According to GGA-PBE, K2AgAlCl6 (Fm-3m) has a theoretical energy gap of 2.2 eV.
According to HSE06@PBE, CGeRb4S2Si2 (#8) (under uniaxial strain of +2.4% in the [100] direction, other dimensions fixed) has a theoretical energy gap of 1.6 eV.
According to GW (G₀W₀@PBE), zinc-blende BP (#216) (-1% axial strain in the [111] direction) has a theoretical energy gap of 1.8 eV. As measured, unstrained BP (zinc blende, F-43m) has a band gap of 2.0 eV.
According to HSE06@PBE, ZnGa2Se4 (Ama2) has a theoretical energy gap of 1.7 eV. In the lab, ZnGa2Se4 (phase not stated) shows a band gap of 2.2 eV (298 K, approximate).
According to GGA-PBE, CeYCo4Si4 (C2/m) (+1% biaxial strain in the (001) plane) has a theoretical energy gap of 0.0 eV.
At the HSE06@PBE level, S3TeZn4 (#8) (at p = 8 GPa) shows a theoretical energy gap of 2.0 eV.
At the GGA-PBEsol level, HfTiGe2Si2 (F222) (-1.6% biaxial strain in the (010) plane) shows a theoretical energy gap of 0.0 eV.
At the GGA-PBEsol level, Hg4Se3Te (#215) (+1% isotropic strain within the (001) plane) shows a theoretical energy gap of 0.0 eV.
At the r2SCAN+rVV10 level, demicheleite-(I) (BiIS) (-4.5% axial strain in the [100] direction) shows a theoretical energy gap of 2.0 eV. In experiments on unstrained BiIS (Pnma), the band gap is 1.56 eV (experimental value quoted from Springer Materials).
At the GW (G₀W₀@PBE) level, zinc-blende GaN (F-43m) shows a theoretical energy gap of 2.5 eV. Measurements on GaN (F-43m) find a band gap of 3.3 eV (zincblende, 0 K, direct).
At the GW (G₀W₀@PBEsol) level, InO3Sc (#160) (in the InAlO3 lattice) shows a theoretical energy gap of 4.8 eV.
At the HSE level, CdHgSe2 (#156) (+0.5% isotropic strain within the (0001) plane) shows a theoretical energy gap of 0.6 eV.
According to DFT-LDA, MnCo (P-6m2) (+3% uniaxial strain along [0001]) has a theoretical energy gap of 0.0 eV.
According to HSE06@PBE, Al5GaN6 (#157) has a theoretical energy gap of 5.1 eV.
According to HSE03, Pb4SSe2Te (#156) has a theoretical energy gap of 1.3 eV.
At the DFT-LDA level, NbSi8W3 (#65) (+2% axial strain in the [010] direction) shows a theoretical energy gap of 0.0 eV.